Computed values

Be4Se3O (P-43m) (+1% uniaxial strain along [110]) was studied in N12, where its minimum optical phonon frequency ω<sub>min</sub> at the Γ point (imaginary modes negative) equals 151.6 cm⁻¹, its one-third of the trace of the high-frequency dielectric tensor equals 5.876 and its isotropically averaged refractive index n(λ → ∞) equals 2.424.
Within GGA-PBEsol, tetragonal Nb<sub>6</sub>Ga<sub>2</sub>C (niobium gallium carbide) (P4/mmm) is found to have a volume of 15.8 Å³/atom.
Within GGA-PBEsol, D022 Al<sub>3</sub>Nb (ε_[100] = -1.5%, uniaxial) is found to have a volume of 15.5 Å³/atom.
Co4P4Se3S (R3) was studied in LDA+U (remark: doubtful), where its harmonic mean of the directional hole effective masses equals 0.325 mₑ.
Within revTPSS, rhombohedral Al<sub>2</sub>B<sub>5</sub>N<sub>6</sub>P (R3m) ((0001)-plane biaxial strain: +1.5%) is found to have a calculated bandgap of 0.00 eV.
CaRu2S5O (Cm) was studied in PBEsol+DMFT, where its largest long-lived d-shell local moment in the paramagnetic state equals 0.142 μB, its max. instantaneous d moment equals 1.425 μB and its quasiparticle mass enhancement factor m*/m<sub>b</sub> equals 1.153.
rhombohedral SrPd<sub>4</sub>O<sub>8</sub> (strontium palladium oxide) (R-3m) was studied in r²SCAN, where its volume equals 15.1 Å³/atom.
In experiments on SiC (3-layer polytype, F-43m), the highest zone-centre phonon is 795 cm⁻¹ (Raman). 2H-SiC was studied in r²SCAN+D4 (remark: without LO-TO splitting), where its ω<sub>max</sub>(Γ) equals 852 cm⁻¹.
Within GGA-PBEsol, rhombohedral V<sub>2</sub>AlC (vanadium aluminum carbide) (R-3m) (remark: without LO-TO splitting) is found to have an ω<sub>max</sub>(Γ) of 737 cm⁻¹.
Within LDA, tetragonal Rb-Sr-Mg-Bi compound Rb<sub>2</sub>SrMgBi<sub>2</sub> (P-4m2) is found to have a CBM effective mass of 0.08 mₑ.
trigonal NaLiCdO<sub>2</sub> (sodium lithium cadmium oxide) (P3m1) ((11-20)-plane biaxial strain: +1.5%) was studied in r²SCANh, where its calculated bandgap equals 2.17 eV.
Within GGA-PBEsol, tetragonal Mo-Zn-Al compound MoZnAl<sub>2</sub> (I-4m2) is found to have a bulk modulus B<sub>0</sub> of 150 GPa.
rhombohedral Y<sub>3</sub>NO<sub>3</sub> (R-3m) was studied in r²SCAN, where its harmonic mean of the directional hole effective masses equals 0.974 mₑ.
rhombohedral ordered Mg<sub>0.5</sub>Zn<sub>0.5</sub>Se (R3m) was studied in MACE-MPA-0 (machine-learned potential), where its E<sub>f</sub> equals -0.98 eV atom⁻¹.
tetragonal Hf<sub>2</sub>SiAsTe<sub>2</sub> (P-4m2) was studied in HSE12s, where its density of states within about 0.4 eV of the Fermi energy equals 0.202 states/eV per atom.
Within HSE06, cubic TiMnRhGe (titanium manganese rhodium germanide) (F-43m) (+1.6% equibiaxial strain in (001), other strain components zero) is found to have a calculated E<sub>g</sub>^dir of 1.423 eV, a strain energy per atom of 10.67 meV/atom and an average in-plane stress (tensile positive) of 7.891 GPa.
tetragonal Al<sub>4</sub>InPSb<sub>4</sub> (I-4) was studied in HSE06, where its calculated E<sub>g</sub>^dir equals 2.078 eV.
Within r²SCAN, tetragonal Na<sub>2</sub>RbSbO<sub>4</sub> (I-42m) is found to have an E<sub>f</sub> of -1.74 eV atom⁻¹.
Within vdW-DF-cx, Ti4N (Pm-3m) is found to have a calculated bandgap of 0.00 eV.
rhombohedral PbK<sub>2</sub>GeBr<sub>6</sub> (R3) (1.5 GPa) was studied in r²SCAN+rVV10, where its calculated E<sub>g</sub>^dir equals 2.014 eV.
Within N12, Zn4SSeTe2 (Cm) is found to have a volume of 24.4 Å³/atom.
tetragonal RbLiWO<sub>4</sub> (rubidium lithium tungsten oxide) (I-4) was studied in r²SCAN, where its E<sub>f</sub> equals -2.41 eV atom⁻¹.
Within PET-MAD-S 1.6 (machine-learned potential), monoclinic Sn<sub>2</sub>Si (tin silicide) (C2/m) is found to have a maximum zone-centre vibrational frequency of the computational cell of 394.8 cm⁻¹.
Within HSE06, orthorhombic SnMg<sub>2</sub>GeN<sub>4</sub> (Pmn2<sub>1</sub>) (ε_[100] = -1.5%, uniaxial) is found to have a calculated E<sub>g</sub>^dir of 2.810 eV, a strain energy per atom of 2.343 meV/atom and a uniaxial tensile stress (negative in compression) of -3.971 GPa.
tetragonal Al<sub>5</sub>P<sub>2</sub>AsSb<sub>2</sub> (I-4m2) was studied in GGA-PBEsol, where its minimum optical phonon frequency ω<sub>min</sub> at the Γ point (imaginary modes negative) equals 51.25 cm⁻¹.
Within PBE0, cubic Li-Ta-Os-Pb compound LiTaOsPb (F-43m) is found to have a calculated E<sub>g</sub>^dir of 2.600 eV.
monoclinic BiRhI<sub>6</sub> (bismuth rhodium iodide) (C2) (ε_[100] = -1.5%, uniaxial) was studied in r²SCAN+rVV10, where its calculated bandgap equals 1.21 eV.
PtIr (Pmmn) was studied in WC, where its density of states within about 0.2 eV of the Fermi energy equals 1.124 states/eV per atom and its Fermi velocity averaged over the Fermi surface equals 4.014 10⁵ m/s.
tetragonal NiCaAsN (P4/nmm) was studied in PET-OMat-S (machine-learned potential), where its volume equals 15.2 Å³/atom.
tetragonal Mg-Rh-Ag compound Mg<sub>3</sub>RhAg<sub>2</sub> (P4/mmm) was studied in GGA-PBEsol, where its bulk modulus B<sub>0</sub> equals 84 GPa.
Within LDA, rhombohedral Ag-Mg-Ga compound AgMg<sub>2</sub>Ga (R3m) (remark: doubtful) is found to have a density of states within about 0.2 eV of the Fermi energy of 0.320 states/eV per atom.
fluorite-type CoSi2 (Fm-3m) was studied in SOGGA, where its density of states within about 0.4 eV of the Fermi energy equals 0.319 states/eV per atom.